According to LDA (VWN), PbFCl-type SrFBr has a calculated band gap of 4.93 eV.

At the HSE06 level, ScInN2 (space group P-4m2, #115) (+2% (001) biaxial strain) shows a calculated band gap of 2.43 eV.

In experiments on AuZn (Pm-3m), the band gap is 0 eV (CsCl type, a metal, no gap). At the PBE+D3 level, B2 AuZn shows a calculated band gap of 0.00 eV.

In experiments on ZnS (F-43m), the band gap is 3.7 eV (zinc blende). According to PBEsol, zinc blende ZnS has a calculated band gap of 2.09 eV.

At the PBEsol level, ZnHgTe2 (space group P-4m2, #115) (remark: doubtful: the gap is so narrow that the bands may be crossed or inverted) shows a calculated band gap of 0.04 eV.

At the HSE06@PBE level, In2AlN3 (space group I-4m2, #119) (ε_[001] = +1.2%, uniaxial) shows a calculated band gap of 1.46 eV.

According to PBE, AgCuAl (space group P3m1) has a calculated band gap of 0.00 eV.

At the HSE06@PBE level, antifluorite Na2Se shows a calculated band gap of 2.93 eV.

At the WC level, KLi2Sb (space group Fm-3m, #225) shows a calculated band gap of 1.47 eV.

At the PBE0 level, InAl2N3 (space group P3m1) (on the lattice of GaAl2N3) shows a calculated band gap of 3.48 eV.

At the r2SCAN level, ScCu2 (space group I4/mmm, #139) shows a calculated band gap of 0.00 eV.

Experiment gives unstrained Cu2O (Pn-3m) a band gap of 2.1 eV (298 K). According to LDA (VWN), cuprite Cu2O (ε_biax = -1.5% in the (001) plane, all other strains zero) has a calculated band gap of 0.65 eV.

According to GW (G0W0 from PBEsol), antifluorite K2O (space group Fm-3m, #225) has a calculated band gap of 3.35 eV.

Measurements on IrO2 (rutile, P42/mnm) at ambient pressure find a band gap of 0 eV (metallic, no gap). At the PBE level, rutile IrO2 (under an applied pressure of 6 GPa) shows a calculated band gap of 0.00 eV.

As measured, unstrained SrTe (Fm-3m) has a smallest direct gap of 3.6 eV (optical spectroscopy). According to HSE06@PBE, rock salt SrTe (space group Fm-3m, #225) (ε_[001] = -2%, uniaxial) has a calculated band gap of 2.33 eV.

In the lab, RbLuS2 (R-3m) shows a band gap of 4.0 eV (doped, band edge in photoluminescence excitation). According to HSE06, RbLuS2 (space group R-3m) (on the lattice of RbLaS2) has a calculated band gap of 3.64 eV.

At the HSE06@PBE level, AlBN2 (space group P-4m2, #115) (-1% (110) biaxial strain) shows a calculated band gap of 4.36 eV.

In experiments on CsI (Pm-3m), the band gap is 6.37 eV. According to GW (G0W0 from PBE), CsCl-type CsI has a calculated band gap of 5.57 eV.

In experiments on unstrained LaIrSi3 (I4mm), the band gap is 0 eV (a metal, no gap). At the PW91 level, LaIrSi3 (space group I4mm, #107) (-2% (001) biaxial strain) shows a calculated band gap of 0.00 eV.

According to LDA, GaBP2 (space group R3m, #160) (under +3.6% shear between [0001] and [1-100]) (remark: doubtful: the gap is so narrow that the bands may be crossed or inverted) has a calculated band gap of 0.05 eV.

In experiments on ZnGeN2 (Pna21), the band gap is 3.2 eV. According to LDA, ZnGeN2 (space group R3m, #160) has a calculated band gap of 0.00 eV.

According to GW (G0W0 from PBE), antifluorite Be2C (-1.5% (001) biaxial strain) has a calculated band gap of 1.87 eV.

In the lab, NiS (P63/mmc) shows a band gap of 0.15 eV (hexagonal NiAs-type, low-temperature phase, single crystal, optical reflectivity). At the HSE06 level, hexagonal NiS shows a calculated band gap of 0.00 eV.

As measured, CaS (Fm-3m) at ambient pressure has a band gap of 4.41 eV. According to HSE06@PBE, rock salt CaS (space group Fm-3m, #225) (under an applied pressure of 3 GPa) has a calculated band gap of 3.38 eV.

According to PBE, ScCl3 (space group Pm-3m, #221) has a calculated band gap of 2.65 eV.

Experimentally, GaP (F-43m) has a band gap of 2.24 eV (300 K). According to PBEsol, GaP has a calculated band gap of 1.46 eV.

According to PBE0@PBE, MgCdZnS3 (space group P3m1, #156) has a calculated band gap of 3.54 eV.

According to PBE0@PBE, Ga2AlP3 (space group Imm2) has a calculated band gap of 2.89 eV.

In experiments on AuCu3 (Pm-3m) at ambient pressure, the band gap is 0 eV (a metal, no gap). According to vdW-DF2, L12 AuCu3 (space group Pm-3m) (at 4 GPa) has a calculated band gap of 0.00 eV.

Experimentally, NaBr (Fm-3m) has a band gap of 7.1 eV. According to HSE06@PBE, rock salt NaBr (space group Fm-3m, #225) has a calculated band gap of 5.31 eV.

When InP (F-43m) is measured, the band gap is 1.34 eV (zincblende, 300 K, direct). At the vdW-DF-C09 level, InP shows a calculated band gap of 0.51 eV.

When Mg2Si (Fm-3m) is measured, the band gap is 0.77 eV (extrapolated to 0 K). According to LDA, Mg2Si (space group Fm-3m) (remark: doubtful: the gap is so narrow that the bands may be crossed or inverted) has a calculated band gap of 0.11 eV.